Calculated properties

Formula & Space group & System & Theory & Calculated band gap [eV] & experiment \\
\hline
Hf$_{2}$InMg & #225 & - & DFT-LDA & 0.0 & - \\
ordered Mg$_{0.25}$Zn$_{0.75}$Se$_{0.5}$Te$_{0.5}$ & #156 & - & vdW-DF-cx & 0.8 & - \\
Au$_{2}$Pt & #164 & - & HSE12 & 0.0 & - \\
Cu$_{4}$InLa & #216 & +2% biaxial strain in the (001) plane, other dimensions held & HSE06 hybrid DFT & 0.3 & - \\
AlNbNiRu & #119 & at 2 GPa & GGA-PBEsol & 0.0 & - \\
LiSrRhF6 & P312 & - & HISS & 6.1 & - \\
Cl$_{4}$Sn & #215 & - & DFT-LDA & 3.1 & - \\
ordered Al$_{0.6}$Ga$_{0.4}$P$_{0.2}$As$_{0.8}$ & #44 & at 2 GPa & optB88-vdW & 1.4 & - \\
AuCa$_{2}$Co$_{3}$ & #166 & - & TM & 0.0 & - \\
alpha-PbO2-type F$_{2}$Mg & - & - & r2SCANh & 9.4 & F2Mg (P42/mnm): band gap 12.0 eV \\
Ru$_{3}$Si$_{2}$Ta & #123 & - & HSE06 hybrid DFT & 0.0 & - \\
Mg$_{2}$O$_{4}$Sn & #74 & - & evGW0@r2SCAN & 4.3 & - \\
AgCl$_{5}$Li$_{4}$ & #160 & - & HSE06 hybrid DFT & 4.2 & - \\
ordered In$_{0.8}$Ga$_{0.2}$As & #44 & on the lattice of In4GaP5 & HSE06 hybrid DFT & 1.1 & In0.8Ga0.2As (alloy, zinc blende, F-43m): band gap 0.56 eV (film, 77 K, photoluminescence) \\
Pt5SiP & P4/mmm & - & HSE06 hybrid DFT & 0.0 & - \\
CoGeTi & #189 & +3.6% biaxial strain in the (0001) plane & PBEsol+SOC & 0.0 & - \\
Ge$_{2}$Ni$_{2}$PdRu & #99 & - & HSE06 hybrid DFT & 0.0 & - \\
Al$_{2}$O$_{8}$PbSi$_{2}$ & #147 & - & DFT-LDA & 4.2 & - \\
Ti4Ni4In2BiSb & I-4 & -1% biaxial strain in the (001) plane & HSEsol & 0.6 & - \\
CdSe & R3m & - & AK13 & 2.1 & CdSe (α, P63mc): band gap 1.74 eV (298 K) \\
Sc2AlN3 & P-3m1 & +2.4% biaxial strain in the (0001) plane, other dimensions held & sX-LDA & 1.2 & - \\
ordered Ga$_{0.5}$Al$_{0.5}$P$_{0.5}$Sb$_{0.5}$ & #115 & at 3 GPa & MS2 & 0.7 & - \\
rock-salt ZnO & Fm-3m & - & r2SCAN+D3(BJ) & 1.6 & ZnO (P63mc): band gap 3.37 eV (powder, 10 K, photoluminescence) \\
In$_{3}$NP$_{2}$ & #156 & - & HSE06 hybrid DFT & 0.0 & - \\